Gd1 Mo1 O6 Ti1 (space group P2_12_12_1, no. 19) by derived from displacements and Berry phases for the dielectric response (r2SCAN+U) -> average frequency ω_avg of the polar lattice vibrations 175 cm-1
YOsGe (space group Pnma) by r2SCAN -> ρ_calc 10.41 g/cm³, energy above the lowest-energy combination of other phases 82 meV atom⁻¹, E_coh 5.94 eV/atom, DOS at the Fermi level 0.84 per eV per atom
Lu1 P1 Pt1 (space group F-43m, no. 216) by HSE06 (remark: without spin-orbit coupling) -> calculated band gap 0.00 eV
B1 C2 N1 (space group R3m, no. 160) by r2SCAN -> ρ_calc 3.48 g/cm³, energy above the lowest-energy combination of other phases 281 meV atom⁻¹, E_coh 6.96 eV/atom
Mn1 O6 Pt3 (space group Cmmm, no. 65), temperature: 300 by HSE06 (remark: without scattering by spins) -> BTE-calculated κ_latt in the direction of easiest heat flow at room temperature (DFT-HSE06) 43.95 W/(m K), Tr(κ_L)/3 of the isotope-pure crystal at room temperature from the phonon Boltzmann equation with HSE06 33.34 W/(m K), lattice thermal conductivity κ_a at room temperature (Boltzmann transport, HSE06 hybrid functional) 32.35 W/(m K), BTE-calculated LTC along the b axis at room temperature using HSE06 22.94 W/(m K), lattice thermal conductivity along the c axis at room temperature (BTE, HSE06) 43.95 W/(m K)
Ca2FePdH6 (space group Fm-3m), temperature: 600, doping: 21 by r2SCAN's bands with HSE06's correction to the gap (with spin-orbit coupling) -> calculated CBM − VBM energy difference with spin-orbit interaction (negative for overlap) 1.50 eV
LiGa6Si (space group Imm2), (010) surface by r2SCAN+rVV10 -> E_surf 0.82 J m-2
ScSbO4 (space group P2/c), (010) surface by r2SCAN -> E_surf 1.32 J m-2
Pd3 Se4 (space group C2/m, no. 12) by r2SCAN+rVV10 -> formation energy -0.32 eV/atom
Ce1 Co1 Re1 (space group Imma, no. 74) by a learned potential, quasi-harmonic to first order, on a structure that the potential relaxed and DFT didn't -> MLIP-predicted c-axis CTE at room temperature 0.9 ppm/K
Hf1 O10 Ta2 Te1 (103) surface (space group I-4m2, no. 119) by r2SCAN (remark: may be polar) -> E_surf 1.28 J m-2
N4 W1 Zn3 (space group P-43m, no. 215), temperature: 300 by r2SCAN -> lattice contribution to the thermal conductivity at room temperature, maximized over direction (Boltzmann equation, r2SCAN functional) 42.04 W/(m K), Tr(κ_L)/3 of the isotopically pure material at room temperature (BTE, r2SCAN functional) 48.45 W/(m K), 4-phonon to total scattering rate ratio for heat-carrying modes (phonon BTE, r2SCAN, 300 K) 8.2 %, phonon mean free path at which the normalized cumulative κ_L reaches 0.5 (BTE with r2SCAN, T = 300 K) 158.6 nm, lattice thermal conductivity κ_a at room temperature from r2SCAN BTE calculations 42.04 W/(m K), r2SCAN lattice thermal conductivity κ_L in the b direction at room temperature from the phonon Boltzmann equation 42.04 W/(m K)
Cu1 Mg1 O6 Pt2 (space group Cmmm, no. 65) by r2SCAN+U -> cell volume per atom 10.8 Å^3/atom
SnGeTe2 (space group R3m), temperature: 300, bands: hse06, carriers: holes, doping: 19 by r2SCAN's bands fitted to HSE06's (with spin-orbit coupling) -> E_CBM − E_VBM of the bands used (HSE06+SOC) 0.40 eV
Ac1 H1 O1 (space group Pnma, no. 62) by r2SCAN -> shear modulus μ 38 GPa, elastic modulus (E) 99 GPa
Ca3 F2 Nb2 O8 Ta2 (space group P2_1/m, no. 11) by HSE06 -> calculated minimum vertical gap between the valence and conduction bands 2.11 eV
Co1 Mn5 S4 (space group Pm, no. 6), gap: own, wavelength: 193, period: 100, width: 30, height: 150 by r2SCAN, with independent particles -> film refractive index at 193 nm 2.14, extinction coefficient κ of the film at a wavelength of 193 nm 1.61
Al1 Ga2 Ge1 Os1 Tc1 (space group C2, no. 5) by r2SCAN -> ρ_calc 10.32 g/cm³, energy above the lowest-energy combination of other phases 54 meV atom⁻¹, E_coh 4.90 eV/atom
Al4 Ge2 Ni1 Tb1 (space group R-3m, no. 166) by r2SCAN -> formation energy -0.56 eV/atom
Co1 Ni1 Si4 (110) surface (space group I4_1/amd, no. 141), spin-paired calculation by r2SCAN -> work function Φ 5.04 eV
Li1 S4 Sb2 (space group Fd-3m, no. 227) by r2SCAN+rVV10 -> a-axis plasma frequency 2.34 eV, b-axis plasma frequency 2.34 eV, c-axis plasma frequency 2.34 eV, max. eigenvalue of the ω_p tensor 2.34 eV
yttrium niobate (YNbO4) (space group I4_1/amd, no. 141) by HSE06 -> cell volume per atom 14.5 Å^3/atom; vs lab value: YNbO4 (C2/c): volume = 12.36 Å³/atom (diffraction)
V4Au5N3 (space group P-6m2) by r2SCAN -> ρ_calc 13.33 g/cm³, energy above the lowest-energy combination of other phases 92 meV atom⁻¹, E_coh 4.81 eV/atom, DOS at the Fermi level 0.31 per eV per atom
C6 La2 Sr1 (space group P2_1/c, no. 14) by r2SCAN -> bulk modulus B_0 85 GPa
thallium antimony sulfide (TlSbS2) (space group P-1, no. 2), temperature: 300 by Boltzmann equation in the hybrid HSE06 -> mean frequency-normalised phonon linewidth at room temperature from HSE06 Boltzmann transport 8.30 %
Al2 Ca1 S6 Si1 (space group P1, no. 1) by HSE06 -> calculated band gap 4.14 eV
Cs2BeGeTe4 (space group C2/c) by r2SCAN+rVV10 -> ρ_calc 4.80 g/cm³, energy above the lowest-energy combination of other phases 7 meV atom⁻¹, E_coh 3.15 eV/atom
calcium oxide (CaO) (space group P6_3/mmc, no. 194) by HSE06 -> calculated minimum vertical gap between the valence and conduction bands 5.69 eV, ρ_calc 3.36 g/cm³, energy above the lowest-energy combination of other phases 44 meV atom⁻¹; vs lab value: CaO (NaCl structure, Fm-3m): smallest direct gap = 6.88 eV (2 K, at X); CaO (lime, cubic, Fm-3m): density = 3.3 g/cm³
O4 Sn1 Zr1 (space group P-42_1m, no. 113) by HSE06 -> formation energy -2.58 eV/atom
Ni1 Sc2 Tc1 (space group Fm-3m, no. 225) by r2SCAN+rVV10 -> cell volume per atom 15.9 Å^3/atom
Br4 Cl6 Cs4 Mg3 (space group Cmce, no. 64) by PBE0 -> magnetization M 0.00 μ_B/atom
MgZnIn4Ge2N8 (space group Pm) by r2SCANh -> cell volume per atom 13.4 Å^3/atom